orthorhombic MgZnSn in Cmc2₁; DFT (PBEsol) (remark: doubtful); D(E) averaged from about 0.4 eV below to about 0.4 eV above E_F: 0.256 states/eV per atom
nickel; DFT-LDA; D(E) averaged from about 0.4 eV below to about 0.4 eV above E_F: 1.585 states/eV per atom; spin polarisation of the electronic states near the Fermi level: -60.65 %; largest local magnetic moment (spin contribution): 0.626 μB; vs measured: ordered moment 0.62 μB (for Ni, neutron scattering)
monoclinic Mg₂Sc₃Ag₃ in C2/m, neutral vacant Sc site (Va_Sc) (next to 8 Ag and 6 Sc), cell size N_atoms = 32; r2SCAN meta-GGA (remark: doubtful: the average over energy may be far from the value at the Fermi level itself, and can even change the other way); D(E) averaged from about 0.4 eV below to about 0.4 eV above E_F: 0.730 states/eV per atom
tetragonal PtNi₃Si₂ in P4mm, Ge incorporated on the Si sublattice (Ge_Si) (next to 5 Ni and 4 Pt), 1/8 substitution; OFR2; D(E) averaged from about 0.4 eV below to about 0.4 eV above E_F: 0.255 states/eV per atom
W3RhB3 in Cmcm; r2SCAN meta-GGA; D(E) averaged from about 0.4 eV below to about 0.4 eV above E_F: 0.387 states/eV per atom
Ru3NiAl6 in Amm2, neutral Ru vacancy (next to 9 Al, 4 Ni and 1 Ru), 30-atom cell; r²SCAN-L; D(E) averaged from about 0.4 eV below to about 0.4 eV above E_F: 0.299 states/eV per atom
Ta2Cu3Ga in P2/m; v2-sregTM; D(E) averaged from about 0.4 eV below to about 0.4 eV above E_F: 0.748 states/eV per atom
L11 PdAg in R-3m, In substituting for Pd, 1 in 16; r2SCAN meta-GGA (remark: doubtful); D(E) averaged from about 0.4 eV below to about 0.4 eV above E_F: 0.415 states/eV per atom